- orthorhombic scandium sesquiselenide (space group Pnma), -2% biaxial strain in the (100) plane: PBE0 calculated minimum direct band gap 1.655 eV; vs lab value: unstrained Sc2Se3 (Fddd): band gap 2.13 eV
- tetragonal ReCr2O6 (space group P42/mnm): PBE+U mean atomic volume 10.8 Å³/atom; vs lab value: volume 10.22 Å³/atom (diffraction)
- tetragonal Ga2AlP3 (space group I-4m2), on the lattice of Ga2AlAs3: DFT-r2SCAN electron effective mass 0.12 m₀
- rhombohedral scandium orthoaluminate (space group R-3c): DFT-PBEsol electron effective mass 2.08 m₀
- wurtzite copper monochloride, -2% uniaxial strain along [1-100]: PBE+D3(BJ) energy difference ΔE with respect to the unstrained lattice 0.308 meV/atom, uniaxial tensile stress (negative in compression) -0.286 GPa
- tetragonal ordered Ba0.5Sr0.5ZrO3 (space group P4/mmm), -4.5% biaxial strain in the (001) plane: PBE0@PBE calculated minimum direct band gap 5.954 eV
- Hf2Ti3B2C3 (space group Cm), +1% biaxial strain in the (010) plane: DFT-PBE d_max from C to its first coordination shell 2.359 angstrom, strain perpendicular to the (010) plane -0.423 %
- HfTi3Si3Ge (space group Pm), +2% uniaxial strain along [001]: DFT-r2SCAN DOS within ~0.2 eV of EF 0.293 states/eV per atom
- monoclinic BiNbP2I2 (space group P2/m): DFT (LDA) DOS within ~0.2 eV of EF 0.471 states/eV per atom
- tetragonal KMnP (space group P4/nmm): DFT-PBE (remark: not the ground state) a 3.794 angstrom, cell parameter along the c axis 10.67 angstrom, ρ 2.704 g/cm³, mean nearest-neighbour distance 2.614 angstrom, minimum first-shell distance around K 3.276 angstrom, d_max from K to its first coordination shell 3.794 angstrom; vs lab value: a = 4.235, c = 7.617 Å (diffraction)
- orthorhombic ordered Hf0.5Ti0.5Si2 (space group F222), at 2.5 GPa: DFT-PBE a 4.913 angstrom, unit-cell edge length b 8.406 angstrom, cell parameter along the c axis 8.747 angstrom, ρ 6.227 g/cm³, mean nearest-neighbour distance 2.588 angstrom, minimum first-shell distance around Ti 2.619 angstrom
- TaNbN2 (space group P-6m2): PET-OMAD-S (machine-learned potential) bulk modulus K 305 GPa
- monoclinic Cd3Zn3S5Se (space group Cm): DFT-PBEsol calculated energy gap 1.23 eV
- rhombohedral BeZnSeTe (space group R3m): PBE0@PBE calculated energy gap 2.70 eV
- monoclinic Ir2PtPdSi4 (space group Pm): PET-MAD-S 1.6 (machine-learned potential) (remark: without LO-TO splitting) highest-frequency Γ mode without LO–TO splitting 415 cm⁻¹
- trigonal VFeC (space group P3m1), at 8 GPa: SevenNet-0 (machine-learned potential) mean atomic volume 10.0 Å³/atom
- cubic elemental tantalum (space group Im-3m), at 2 GPa: DFT-r2SCAN elastic stiffness coefficient c44 83.09 GPa, Poisson's ratio (Voigt–Reuss–Hill average) 0.345, vL (polycrystal) 4.302 km s⁻¹, transverse acoustic velocity vT in polycrystalline form 2.095 km s⁻¹, elastic-constant Debye temperature TD 267.5 K; vs lab value: Ta (Im-3m) at ambient pressure: C44 82.47 GPa (single crystal, 298 K, ultrasonic pulse superposition), longitudinal speed of sound 4159 m/s (293 K), transverse speed of sound 2.03 km/s, Debye temperature 231 K (calorimetric); Ta (bcc, Im-3m) at ambient pressure: Poisson's ratio 0.342 (298 K)
- rhombohedral gallium sesquioxide (space group R-3), -2.4% uniaxial strain along [0001]: DFT-PBEsol mean transverse strain ε_trans 0.421 %
- monoclinic IrPtGeSi (space group P21/m): DFT-PBEsol mean atomic volume 15.2 Å³/atom
- monoclinic HfTaV2S8 (space group P2/m): DFT-r2SCAN (remark: doubtful: it includes the strain energy of another functional's geometry) ΔHf -1.11 eV/atom
- triclinic Li4H4SeSO10 (space group P1), +0.5% uniaxial strain along [100]: DFT-PBEsol d_max from Li to its first coordination shell 1.990 angstrom, mean transverse strain ε_trans -0.127 %
- monoclinic ordered W0.75Mo0.25Si2 (space group P2/m): MACE-MPA-0 (machine-learned potential) ΔHf -0.40 eV/atom
- rhombohedral CrWN2 (space group R-3m): DFT-r2SCAN (remark: not the ground state) total magnetic moment per atom 0.73 μ_B/atom
- InAlO3 (space group R3c), +1% biaxial strain in the (0001) plane: PET-OMat-S (machine-learned potential) energy difference ΔE with respect to the unstrained lattice 2.766 meV/atom, average in-plane normal stress (+ tensile, − compressive) 4.130 GPa